Mg2Sn3S3Se2 (R-3m) by BLYP => formation energy per atom -0.87 eV per atom
Ni3PdZn8 (Pm-3m) by MACE-MPA-0 (machine-learned potential) => bulk elastic modulus 83 GPa
In2 Mg1 S4 Sn1 (No. 121) by PBEsol => highest zone-center phonon frequency of the computed cell 365.6 cm^-1
Ti3Ru3C2N4 (P3m1) by HSE06 => formation energy per atom -0.55 eV per atom
ordered HfS0.5Se1.5 (No. 2) by r2SCAN+rVV10 => ρ_calc 6.870 g/cc, average nearest-neighbour interatomic distance 2.601 Å, lattice parameter a 6.674 Å, lattice parameter b 7.443 Å, unit-cell parameter c 7.443 Å, average nearest-neighbor distance at the 6-coordinate Hf site 2.637 Å
ordered Si0.5Sn0.5 (No. 8) by HSE06 (remark: doubtful) => calculated band gap 0.29 eV
Ba1 S4 Sr1 Zr1 (No. 11), lattice fixed to that of BaSrTiS4 by r²SCAN => calculated band gap 2.68 eV
C4 Nb2 V1 W1 (No. 25) by SevenNet-l3i5 (machine-learned potential) => formation energy per atom -0.15 eV per atom
Au1 Cs2 F6 K1 (No. 225) by r²SCAN => atomic volume 19.9 Å³ per atom
Al1 N3 Sc2 (No. 164) by LDA => atomic volume 10.0 Å³ per atom
ZrTiNi2Ge2 (R3m) by r²SCAN => calculated band gap 0.76 eV
Ni5Al (Cmmm), -1.5% uniaxial strain along [001] by MS-B86bl => magnetic moment per atom 0.34 μ_B/atom
Ga5 In1 Se6 (No. 8) by PET-OMat-S+D3(BJ) (machine-learned potential) => bulk elastic modulus 28 GPa
InAl4PSb4 (R3m) by r²SCAN => ρ_calc 4.297 g/cc, average nearest-neighbour interatomic distance 2.600 Å, lattice parameter a 4.320 Å, unit-cell parameter c 53.12 Å, average nearest-neighbor distance at the 4-coordinate In site 2.762 Å
Cu2 Mg1 O2 S2 Sr2 (No. 139) by AM05 (remark: doubtful) => hole conductivity effective mass (directional harmonic mean) 0.754 m_e
C1 Si9 (No. 160) by r²SCAN => atomic volume 18.2 Å³ per atom
Freon 13 (No. 36), P = 8 GPa by r2SCAN+D3(BJ) => atomic volume 11.6 Å³ per atom
MoNiGa (P-62m) by HSE06 => calculated band gap 0.00 eV
Cl5 Cs2 I1 Sn2 (No. 38), (001) in-plane biaxial strain of +2% by WC => calculated band gap 1.44 eV
L12 TiNi3 (Pm-3m) by MEAM (force field) => G_Hill 75.24 GPa, VRH Young's modulus 196.2 GPa, second-order elastic constant C11 233.6 GPa, second-order elastic constant C12 133.7 GPa, second-order elastic constant C44 99.03 GPa, ν_H 0.304
Nb1 P1 Si1 (No. 129) by OFR2 => calculated band gap 0.00 eV
C3 Ge4 Si1 (No. 156) by MACE-MPA-0 (machine-learned potential) => atomic volume 15.1 Å³ per atom
Bi2SiO5 (Cmc21) by r²SCAN => lattice parameter a 15.24 Å, lattice parameter b 5.490 Å, unit-cell parameter c 5.340 Å, ρ_calc 7.822 g/cc, average nearest-neighbour interatomic distance 1.892 Å, distance from silicon to the closest atom in its first coordination shell 1.610 Å; vs experiment: a = 15.19, c = 5.314 Å (on the paper's own axes)
Ag4 Ba1 Mg2 (No. 139) by PBEsol => second-order elastic constant C44 19.81 GPa, ν_H 0.322, longitudinal sound velocity v_l (polycrystalline) 3.578 km s⁻¹, aggregate shear-wave velocity V_S 1.835 km s⁻¹, elastic Debye temperature θ_D 219.9 K